r²SCAN+rVV10 predicts that Ba2NI (R-3m) has a theoretical band-gap energy of 1.26 eV.

r2SCAN predicts that lead mercury fluoride (PbHgF4) (R-3m) has a theoretical band-gap energy of 2.40 eV.

DD-r²SCANH with spin-orbit coupling predicts that potassium copper selenide (KCu3Se2) (C2/m) has a theoretical band-gap energy of 1.11 eV.

HSE06 predicts that BeO2H2 (P-3m1) has a theoretical band-gap energy of 6.57 eV.

HSE06 predicts that TiGeO4 (I-4m2) has a theoretical band-gap energy of 4.03 eV.

HSE06 gives arsenopyrite-type OsAsS a theoretical band-gap energy of 1.91 eV. Measurements on OsAsS (P21/c) find a band gap of 1.3 eV (powder, 300 K, optical).

r2SCAN predicts that Sm2B3C2 (Cmmm) (remark: 4f levels left out) has a theoretical band-gap energy of 0.00 eV.

HSE06 predicts that sodium zirconium titanium oxide (Na4ZrTi4O12) (P-3) has a theoretical band-gap energy of 4.84 eV.